BiTl [R3̄m] by PET-MAD-S 1.6 (machine-learned potential) -> formation energy 0.05 eV per atom
Ti₃HfN₄ [Cmmm], +1.5% [100]/[010] shear strain by DFT-r2SCAN -> mean distance to the nearest neighbour 2.143 Å, shortest distance from Ti to its first shell of neighbours 2.126 Å, longest distance from Ti to its first shell of neighbours 2.161 Å
SnCs₂GeBr₃Cl₃ [Pmmm], (001) in-plane biaxial strain of +1.5% by DFT-PBEsol -> longest distance from Cl to its first shell of neighbours 2.780 Å, strain normal to the (001) plane -0.504 %
ThGeSe [I4/mmm], ε_[100] = +2.4%, uniaxial by DFT-r2SCAN -> energy relative to the unstrained cell 5.748 meV/atom, uniaxial stress, positive in tension 3.168 GPa
SnO, sheet by DFT-PBE -> ionization energy 5.23 eV
wurtzite CdS, +2.4% strain along the [0001] axis, no transverse cell relaxation by Stillinger-Weber (force field) -> energy relative to the unstrained cell 5.374 meV/atom, uniaxial stress, positive in tension 2.850 GPa
rock-salt NaBr by DFT-PBE (remark: without LO-TO splitting) -> highest zone-center phonon 123 cm⁻¹; vs observed: NaBr (Fm-3m): highest zone-centre phonon = 135 cm⁻¹ (film, far-infrared transmission)
MgZnO2 [P-6m2], +0.8% uniaxial strain along [0001] by PET-OMAD-S (machine-learned potential) -> volume 11.2 Å³ per atom
tetragonal TiPbO₃ [P4mm] by DFT-r2SCAN -> computed band gap 2.04 eV
ReWO₆ [P4/mmm] by SCAN (remark: doubtful: it includes the strain energy of another functional's geometry) -> formation energy -1.93 eV per atom
Ta₂ZrSi₆ [C222] by PET-OMat-S (machine-learned potential) -> lowest optical phonon at the zone centre (negative if imaginary) 104.1 cm⁻¹
Al₂YLaO₆ [R32] by LAK -> electron effective mass 1.25 electron masses
SnAuLi [P6₃/mmc] by WC -> density of states within about 0.2 eV of the Fermi level 0.281 states/eV per atom
Co₂TaTiSi₂ [Pmn2₁], ε_[001] = +1.5%, uniaxial by DFT-PBEsol -> lattice constant a 3.617 Å, lattice constant b 6.096 Å, lattice constant c 7.001 Å, density 8.668 g/cm³, mean distance to the nearest neighbour 2.373 Å, shortest distance from Ti to its first shell of neighbours 2.580 Å
Hg3P2 [Ia-3] by DFT-r2SCAN -> formation energy 0.20 eV per atom
BiSn₂Ni₃Cu [Cm], +2% strain along the [001] axis, no transverse cell relaxation by DFT-PBEsol -> density of states within about 0.2 eV of the Fermi level 0.535 states/eV per atom, energy relative to the unstrained cell 3.135 meV/atom, uniaxial stress, positive in tension 2.895 GPa